First-principles data

With r2SCAN meta-GGA, we obtain for an O atom (bonded to 2 In and 2 Zn; to 1 In and 2 Zn without the defect; 3.56 Å from the defect) at an O vacancy holding one H (charge -1; as H on metal; the missing O was bonded to 1 In, 1 Ga and 2 Zn; nearest metals Zn at 2.0 Å, Ga at 2.0 Å, In at 2.1 Å, Zn at 2.3 Å and Zn at 3.4 Å) in amorphous indium gallium zinc oxide with an atomic ratio of In:Ga:Zn = 1:1:2 (remark: not checked against measurements; a learned potential made the glass; it may ionize in a larger cell; metals trap two of the electrons, and in HSE06 such forms are almost never as stable as charge +1; without the cell's charged background, about 0.2 eV higher per unit of positive charge; with the core hole its sign may differ) an initial-state O 1s core-level binding energy shift relative to the O average in the defect-free film of -0.67 eV and an initial-state contribution to the O 1s binding energy shift, referenced to the same atom with no defect present of -0.50 eV.
Calculations on gaseous GeH2Me⁻ (singlet, anion of: dihydrido(methyl)germanium) with ωB97X-D3(BJ) yield a vibrational zero-point energy of 1.319 eV, a harmonic frequency of the softest vibrational mode of 183 cm⁻¹ and a max. harmonic vib. freq. of 3098 cm⁻¹.
Calculations on the etch step (*CH2)SiF2(CH3) + HF(g) + NH3(g) → *CH3 + NH3(g) + SiF3(CH3)(g) (HF breaking the last Si-C back bond, with NH3 as the proton's relay) on single-silanol-terminated (101) surface of α-cristobalite SiO2 with a hydroxyl density of 4.9 nm⁻² (1.63 nm² cell) with HSE06-D3(BJ)//r²SCAN+rVV10 with a ωB97M-V cluster correction (remark: not checked against measurements) yield a reaction energy from separated reactants to separated products of -1.10 eV, an energy change on forming the adsorbed products from the separated reactants of -2.10 eV and a ΔE for desorbing both volatile reaction products of 1.00 eV.
With PBEsol on r²SCAN geometries, we obtain for interstitial Ag in amorphous Na2Si2O5 (charge +1, Fermi level at mid-gap, mean over cells' lowest sites) (remark: not checked against measurements; a learned potential made the glass) a solution energy referenced to bulk Ag of 1.64 eV and an incorporation energy relative to an isolated Ag atom of -1.45 eV.
Calculations on Zr_{Si} in diamond cubic Si (neutral, Zr relaxed off the site, 1e20 defects/cm³) with HSE06 (partly with r²SCAN force constants) + T-matrix and Boltzmann transport (remark: the same calculation in r2SCAN missed its lab check; from a small supercell, whose images affect the defect strongly) yield a mean phonon-defect scattering rate at 1 THz (force-constant perturbation only) of 0.23 ns⁻¹, a mean phonon-defect scattering rate at 1.5 THz (force-constant perturbation only) of 1.3 ns⁻¹, a mean phonon-defect scattering rate at 2 THz (force-constant perturbation only) of 4.9 ns⁻¹, a mean phonon-defect scattering rate at 3 THz (force-constant perturbation only) of 71 ns⁻¹, a mean phonon-defect scattering rate at 4 THz (force-constant perturbation only) of 200 ns⁻¹ and a mean phonon-defect scattering rate at 6 THz (force-constant perturbation only) of 130 ns⁻¹.
With PBEsol + defect scattering theory, we obtain for Zr vacancy in Zr3Al (Pm-3m) (remark: not checked against measurements) a Δρ0/c in the dilute limit of 27.3 μΩ cm per at.%.
Calculations on the 8-formula-unit BaTiO3 perovskite supercell with 4 Ca substituted for Ba (one quasi-random cell, stress-free, space group Pmm2, pseudocubic axes a ≤ b ≤ c) with DFT (PBEsol) (remark: not checked against measurements; the perovskite cell's tilts and polarity may come from its cation order) yield a mean angle subtended at a shared anion by adjacent octahedral cations of 163.5 deg.
Calculations on the reaction of the HF2⁻ anion with Ge(SiH3)F2–SiH3 (model compound for SiGe) that cleaves the Ge–Si linkage in water (3 further explicit waters, etchant at 1 mol/L, associative path) with ωB97M-V/C-PCM//B3LYP-D4 (remark: this method missed its lab check) yield a free energy of the pre-reaction complex with respect to the isolated reactants at 25 °C of 5.4 kJ mol⁻¹, a Gibbs free energy of the first transition state (Ge-O bond formation and 2 H transfers) relative to the separated reactants at 25 °C of 59.2 kJ mol⁻¹, a G(first intermediate, adduct) − G(separated reactants) at 25 °C of 39.7 kJ mol⁻¹, a Gibbs energy of the second transition state relative to the separated reactants (Ge-F forms, Ge-O breaks and H transfer, 25 °C) of 56.8 kJ/mol, a Gibbs energy ΔG of the 2nd intermediate (addition complex) relative to the infinitely separated reactants at 25 °C of 12.7 kJ mol⁻¹ and a ΔG‡ of TS3 for Ge–F formation with H transfer at 25 °C, measured from the separated reactants of 88.1 kJ mol⁻¹.
Calculations on NaPd3H2 (Cmmm, no. 65) (axes c < a < b) with r2SCAN meta-GGA yield a lattice parameter a of 5.649 Å, a lattice constant b of 8.589 Å and a c of 2.818 Å. Experiment gives NaPd3H2 (Cmmm) a = 5.653, b = 8.59, c = 2.82 Å (powder X-ray and neutron diffraction, on the paper's own axes).
With HSE06 hybrid DFT, we obtain for B_{Si} in 3C-SiC (in its lowest form at each charge) (remark: not checked against measurements) a thermodynamic transition level ε(0/-1) relative to the valence band maximum at a hydrostatic volumetric strain of -1.5% of 0.342 eV, a thermodynamic transition level ε(0/-1) relative to the valence band maximum at a hydrostatic volumetric strain of +1.5% of 0.431 eV, a defect level (0/-1) above Ev with -2% biaxial strain in the (001) plane, in the energetically preferred orientation of 0.250 eV, a defect level (0/-1) above Ev with +2% biaxial strain in the (001) plane, in the energetically preferred orientation of 0.333 eV, a (0/-1) charge transition level above the VBM at -1% strain under uniaxial stress along [110], most favorable defect orientation of 0.314 eV and a (0/-1) charge transition level above the VBM at +1% strain under uniaxial stress along [110], most favorable defect orientation of 0.392 eV.
Calculations on a free-standing (001) film of 4 cation layers cut from polar orthorhombic (Pca21) HfO2 (polar axis c, 1×2 cell, with 1 × (O²⁻ added on the positive face and O²⁻ taken off on the negative face) per 52 Å² cell, faces named by its polarization as cut) with LDA on r²SCAN+rVV10 geometries (remark: not checked against measurements) yield an energy of the parent bulk crystal relative to the bulk monoclinic (P21/c) phase of 48.6 meV per cation.
With r²SCAN + harmonic transition-state theory, we obtain for V_O near the a-SiO2/a-InGaZnO4 interface (3.1 Å into the amorphous InGaZnO4 from interface 2, total charge +2, reaction: H in the O vacancy + H on a nearby anion → the vacancy + H2) (remark: one path at one site in one model; the H2 is bound to the site; the reactants have a lower arrangement; only H's modes are counted, with one too many at the saddle; no tunnelling; not checked against measurements) a hydrogen/deuterium rate ratio of the forward reaction at 125 °C of 1.5 and a hydrogen/deuterium rate ratio of the forward reaction at 400 °C of 1.2.
With HSEsol, we obtain for Ge_{Hf} in HfSiO4 (I4_1/amd, no. 141) (in its lowest form at each charge) (remark: not checked against measurements) a relaxation volume in charge state 0 of -8.6 Å³, a slope of the defect formation energy versus biaxial strain in the (001) plane (tensile positive) for charge state 0 of 325 meV/%, a strain derivative of the defect formation energy for uniaxial stress along [100] (tensile strain positive), charge state 0, minimum over defect orientations of 134 meV/% and a rate of change of the formation energy with uniaxial-stress tensile strain along [100], q = 0, highest value over orientations of 173 meV/%.
Calculations on the surface reaction Hf(NH)I_ads → HfNI_ads + H_ads on HfN(100), Hf/N termination with RPBE//rev-vdW-DF2 (remark: this method puts whole depositions too far uphill; the program warned about an electronic state) yield a ΔrE for separately adsorbed species of 0.33 eV.
With scalar-relativistic MP2, we obtain for a single gas-phase pair of neutral Na and Tl atoms (lowest electronic state found, head-on collision, by centre-of-mass energy) (remark: not checked against measurements; lacks spin-orbit coupling, which matters here) a minimum approach distance at an energy of 1 eV of 2.206 Å, a minimum approach distance at an energy of 3 eV of 1.951 Å, a minimum approach distance at an energy of 10 eV of 1.617 Å, a minimum approach distance at an energy of 30 eV of 1.326 Å and a minimum approach distance at an energy of 100 eV of 1.041 Å.
With HISS, we obtain for the O-site F dopant in amorphous InGaZnO (In/Ga/Zn = 10/1/1) (remark: a learned potential made the glass; not checked against measurements; the sites that gave a value needn't be typical) an O vacancy filling energy standard deviation across sites (½F2 as the source, initial charge 0, final charge +1, Fermi energy at the CBM) of 0.57 eV.